We ran HSEsol on AgIn3Sb2Te2 (P-4m2) and found that its heat of formation is -0.28 eV atom⁻¹.

When YBi3O6 (R-3) is calculated with DFT (r2SCAN), the heat of formation is -1.86 eV atom⁻¹.

When Li2TeCl6 (P-31m) is calculated with r²SCAN+rVV10, the heat of formation is -1.34 eV atom⁻¹.

We ran DFT (r2SCAN) on LaY2Mg2 (Cmcm) and found that its heat of formation is -0.07 eV atom⁻¹.

When LiAlS2 (I-42d) is calculated with DFT (r2SCAN), the heat of formation is -1.47 eV atom⁻¹.

When Tl3VSe4 (I-43m) is calculated with r²SCAN+rVV10, the heat of formation is -0.63 eV atom⁻¹.

When NaCd (Fd-3m) is calculated with DFT (r2SCAN), the heat of formation is -0.10 eV atom⁻¹.

We ran DFT (r2SCAN) on Zr8C3N2 (R-3m) and found that its heat of formation is -1.15 eV atom⁻¹.

We ran DFT (r2SCAN) on Na6Hf2O7 (P-1) and found that its heat of formation is -2.54 eV atom⁻¹.

When CrZrTe4 (P2/m) is calculated with r²SCAN+rVV10, the heat of formation is -0.68 eV atom⁻¹.

When CuInVO5 (P21/c) is calculated with r²SCAN+U, the heat of formation is -1.86 eV atom⁻¹.

When Ruddlesden–Popper Sr3Sn2O7 (Cmc21) is calculated with DFT (r2SCAN), the heat of formation is -2.58 eV atom⁻¹.

When Heusler Rh2MnGe is calculated with DFT (r2SCAN), the heat of formation is -0.59 eV atom⁻¹.

We ran optB86b-vdW on GeS2 (P63mc) and found that its heat of formation is -0.27 eV atom⁻¹. In the lab, GeS2 (P21/c) shows a formation enthalpy of -125 kJ/mol (at 298 K, by fluorine bomb calorimetry).

We ran r²SCAN+U on perovskite MnVO3 and found that its heat of formation is -2.29 eV atom⁻¹.

We ran DFT (r2SCAN) on La2PtO4 (Cmce) and found that its heat of formation is -2.81 eV atom⁻¹.